Calculated properties

Crystal	Space group	Case	Method	Remark	Result	experiment
Y2V2O7	Fd-3m	-	classical Monte Carlo in a field (on HSE06's couplings and r2SCAN+U's moments)	-	volumetric ΔS_max magnitude (0–5 T) 35 mJ/(cm³ K); peak isothermal entropy change in a 5 T field 6.6 J/(kg K)	-
Al3RuO6	P2/c	-	r²SCAN	-	calculated density 5.10 g cm⁻³; energy relative to competing phases 77 meV/atom; atomization energy per atom 6.08 eV/atom	-
BiCoMn2O6	Pmc21	-	r2SCAN+U+rVV10	the magnetic order is undecided	maximum local magnetic moment 3.30 Bohr magnetons; saturation magnetization 0.00 T; absolute spin polarisation at the Fermi level 0.00 %; energy of the lowest non-ferromagnetic order relative to the ferromagnetic state -16 meV per magnetic atom	-
CaF2	P-62m	-	r²SCAN	-	calculated direct band gap 7.85 eV	CaF2 (Fm-3m): smallest direct gap = 12.1 eV (far-UV reflectance)
Na2BeO2	I-42d	(103) surface	r²SCAN	perhaps lowered by a distortion	surface energy 0.32 J/m2	-
Fe10O13(OH)2Br2	C2	-	r2SCAN+U+rVV10	-	calculated direct band gap 2.27 eV	-
In3WN5	P21	-	r²SCAN	-	cell volume per atom 16.6 Å^3/atom	-
Ga2Sb2S	R-3m	-	rev-vdW-DF2	-	cell volume per atom 30.7 Å^3/atom	-
CaCuMn2Tc4O12	Immm	-	r2SCAN+U	-	formation enthalpy -1.90 eV/atom	-
MgTiNb2	Fm-3m	-	r²SCAN	the magnetic order is undecided	maximum local magnetic moment 1.05 Bohr magnetons; saturation magnetization 0.29 T; absolute spin polarisation at the Fermi level 3 %; energy of the lowest non-ferromagnetic order relative to the ferromagnetic state 3 meV per magnetic atom	-
Mg3NF3	Pm-3m	-	diffusion Monte Carlo on cohesion (with LDA's fixed nodes, against r2SCAN)	-	cohesive energy correction ΔE_coh from diffusion quantum Monte Carlo -0.06 eV/atom	-
TiTaMn2	Fm-3m	-	r²SCAN	-	calculated density 10.32 g cm⁻³; energy relative to competing phases 4 meV/atom; atomization energy per atom 4.90 eV/atom; Fermi-level density of states 0.51 per eV per atom	-
K2CoO3	P21/m	-	r²SCAN	-	rigidity modulus 17 GPa; modulus of elasticity in tension 45 GPa	-
Sc2V3O6	Pnma	-	r2SCAN+U	-	bulk modulus B0 155 GPa	-
Ag3B7O13Cl	F-43c	-	HSE	-	calculated direct band gap 1.86 eV	-
Mn4NiSi5	P212121	-	r²SCAN	-	calculated density 6.02 g cm⁻³; atomization energy per atom 4.43 eV/atom; Fermi-level density of states 0.409 per eV per atom	-